Computed values

1. MgPb$_{3}$Sn$_{2}$Se$_{6}$ (P3m1, #156), +1% [11$\bar{2}$0] uniaxial strain: DFT-LDA volume 26 Å³/atom
2. YSc$_{2}$ZnN (P4/mmm, #123): DFT (PBEsol) volume 18 Å³/atom
3. CsGeBiI6 (P-31m): DFT (r2SCAN) volume 48 Å³/atom
4. In$_{4}$Bi (C2/m, #12): PET-OMAD-S (machine-learned potential) volume 27 Å³/atom
5. Bi$_{2}$TlS$_{4}$Cl (C2/m, #12), under 1.5 GPa pressure: PET-MAD-S 1.6 (machine-learned potential) volume 23 Å³/atom
6. cubic CaSiO$_{3}$ perovskite, -4.5% [001] uniaxial strain: DFT (r2SCAN) volume 9 Å³/atom; vs measured: unstrained CaSiO3 (P-1): volume 13.36 Å³/atom (diffraction)
7. Fe$_{6}$GaGe (P$\bar{6}$m2, #187): PET-OMat-S (machine-learned potential) volume 12 Å³/atom
8. PbSi$_{5}$C$_{3}$Ge$_{3}$ (P3m1, #156): DFT (r2SCAN) volume 16 Å³/atom
9. Cu$_{4}$Fe$_{3}$Ni (P$\bar{4}$m2, #115): hybrid DFT (HSE06) volume 12 Å³/atom
10. Lu$_{5}$BiSe$_{4}$ (Immm, #71): DFT (r2SCAN) volume 24 Å³/atom
11. TiNbN2 (P4/mmm): hybrid DFT (HSE06) volume 10 Å³/atom
12. Cd$_{3}$Be$_{5}$Se$_{4}$Te$_{4}$ (R3m, #160): DFT (PBEsol) volume 24 Å³/atom
13. KYbBr$_{3}$ (Pm$\bar{3}$m, #221): DFT (r2SCAN) volume 35 Å³/atom
14. CoAl6Ge2 (P-62c): DFT (r2SCAN) volume 16 Å³/atom
15. BaSe2Mo2O11 (Cmc21), +2.25% biaxial strain in the (010) plane: optB88-vdW volume 16 Å³/atom
16. Mn$_{4}$Fe$_{4}$Co (I4/mmm, #139): MACE-MPA-0 (machine-learned potential) volume 12 Å³/atom
17. MgLuCu$_{2}$ (Cmcm, #63): MACE-MPA-0 (machine-learned potential) volume 19 Å³/atom
18. Mg3Zn3S5Se (P1), -1.2% uniaxial strain along [100]: hybrid DFT (HSE06) volume 22 Å³/atom
19. K$_{2}$LiGaF$_{6}$ (Fm$\bar{3}$m, #225), under 7.5 GPa pressure: DFT (PBEsol) volume 11 Å³/atom
20. TaAu$_{5}$ (P4/mmm, #123): SevenNet-l3i5 (machine-learned potential) volume 18 Å³/atom
21. AgCuAl2S4 (I-42m), +0.5% biaxial strain in the (001) plane: DFT (r2SCAN) volume 20 Å³/atom
22. SnSi$_{4}$O$_{9}$ (C2, #5): PET-OMAD-S (machine-learned potential) volume 11 Å³/atom
23. Cu5Co3Ni6 (Cm): DFT (PBEsol) volume 11 Å³/atom
24. TaNi$_{2}$B$_{4}$ (Immm, #71): SOGGA volume 8 Å³/atom
25. ZrTi$_{2}$C (Cmmm, #65): PET-OMat-S (machine-learned potential) volume 16 Å³/atom
26. Ni$_{3}$Co$_{2}$ (C2/c, #15): DFT (PBEsol) volume 10 Å³/atom
27. EuPd2Si2 (P4/nmm): PBEsol+U volume 18 Å³/atom
28. AgCd (Pm-3m), +0.75% biaxial strain in the (001) plane: SCAN volume 19 Å³/atom; vs measured: unstrained AgCd (Pm-3m): volume 18.46 Å³/atom (diffraction)
29. Ni2SbAsO8 (Imm2): DFT (PBEsol) volume 10 Å³/atom
30. C$_{20}$H$_{10}$N$_{2}$ (P$\bar{1}$, #2), under 4.5 GPa pressure: PET-OMAD-S+D3(BJ) (machine-learned potential) volume 8 Å³/atom; vs measured: C20H10N2 (P-1) at ambient pressure: volume 10.24 Å³/atom (100 K, diffraction)
31. Ni$_{5}$B$_{2}$ (Cmmm, #65), non-spin-polarized: DFT (PBEsol) volume 9 Å³/atom
32. kyanite (Al$_{2}$SiO$_{5}$) (P$\bar{1}$, #2), (001) plane strained biaxially by -1%: DFT (PBEsol) volume 9 Å³/atom; vs measured: unstrained Al2SiO5 (P-1): volume 9.19 Å³/atom (diffraction)